Computed values

Experiment gives CuFeO2 (R-3m) a highest zone-centre phonon of 692 cm⁻¹ (delafossite 3R rhombohedral, single crystal, 300 K, polarized micro-Raman). Calculations on delafossite cuprous ferrite (space group R3̄m) with r2SCAN+D4 (remark: without LO-TO splitting) yield a top zone-centre optical mode of 682 cm-1.